Calculated properties

Compound	Symmetry	Theory	Remark	net magnetic moment μ [Bohr magnetons per atom]	experiment
1T-chromium ditelluride	-	vdW-DF-cx	-	0.81	saturation moment per atom 0.5667 μB
Ca2Fe2O5	Pnma	PBE+U	in its own antiferromagnetic order	0.00	-